AuZn4Ga (space group Imma); DFT (r2SCAN); CIE 1976 lightness 90; CIELAB red-green coordinate a* 0.00; b* (CIELAB color) -1; CIE 1976 a,b chroma 1
C26H26Br2N4O2 (space group P-1); r²SCAN+rVV10; avg. Bader charge (C) 0.26 e; avg. Bader charge (H) 0.04 e; avg. Bader charge (O) -1.22 e; avg. Bader charge (N) -1.32 e; avg. Bader charge (Br) -0.07 e
Pt9Al2Sb (space group P4/mmm); DFT (r2SCAN) (remark: metallic, and in good metals electrons carry most of the heat); ratio of bulk modulus to shear modulus 3.14; longitudinal acoustic velocity 4.37 km s⁻¹; sound velocity vT (shear mode) 2.07 km s⁻¹; Debye velocity 2.33 km s⁻¹; Debye temperature 279 K; amorphous limit of the lattice thermal conductivity 0.77 W m⁻¹ K⁻¹
Li2TeI6 (space group R-3); r²SCAN+rVV10; DOS effective mass md* of the conduction band 8.7 m_0; effective density of states in the conduction band at 300 K 6.5e+20 cm⁻³; CB1–CB2 separation 0.00 eV; effective mass of a hole (m*h) 1.8 m_0; mdh* 6.0 m_0; VB effective density of states at 300 K 3.7e+20 cm⁻³
C5H4N4S (space group Ibam); r²SCAN+rVV10 shifted to the HSE06 gap; na(589 nm) 2.37; refractive index along the b axis at 589 nm 2.18; refractive index n in the crystallographic c direction at λ = 589 nm 1.61
AlOCl (space group Pca21); r²SCAN+rVV10; volume 18.4 Å³ per atom; vs experiment: AlOCl (Pmmn): volume = 16.71 Å³/atom (diffraction)
La2Pd2Ga3 (space group C2/m); DFT (r2SCAN); CIE 1976 lightness 80; CIELAB red-green coordinate a* 0.00; b* (CIELAB color) 4; CIE 1976 a,b chroma 4
D024 TiNi3; DFT (r2SCAN); N(EF) 0.17 per eV per atom
Sr6Sn2NF (space group Fm-3m); r²SCAN+rVV10; elastic constant C11 88.5 GPa; elastic constant C12 19.7 GPa; elastic constant C44 35.8 GPa
Ca2MgFeO6 (space group C2/m); r²SCAN+U; free-carrier plasma frequency 1.54 eV; rms electron group velocity at EF 1.56 ×10⁵ m/s; electrical resistivity times electron MFP 34.9 ×10⁻¹⁶ Ω m²; min. plasma freq. 1.32 eV; Drude plasma energy (maximum over directions) 1.70 eV; best-axis ρλ 30.5 ×10⁻¹⁶ Ω m²
RbPaV2O8 (space group P-3m1); DFT (r2SCAN); me* in the ab plane 1.5 m_0; c-axis electron effective mass 17 m_0
YBO3 (space group Ama2); DFT (r2SCAN); avg. Bader charge (Y) 2.32 e; avg. Bader charge (B) 2.41 e; avg. Bader charge (O) -1.57 e
CsI2 (space group I4/mmm); r²SCAN+rVV10; heat of formation -1.20 eV per atom
Y2PdPt4Al3 (space group P-4m2); DFT (r2SCAN); hyperbolic window width 0.00 eV; absorptive part ε2 of the interband dielectric function averaged from 800 to 2500 nm 42
LaAu2Zn3 (space group P6/mmm); DFT (r2SCAN); volume 19.2 Å³ per atom
BiIn2Te3 (space group Immm); r²SCAN+rVV10; avg. Bader charge (Bi) 0.65 e; avg. Bader charge (In) 0.62 e; avg. Bader charge (Te) -0.63 e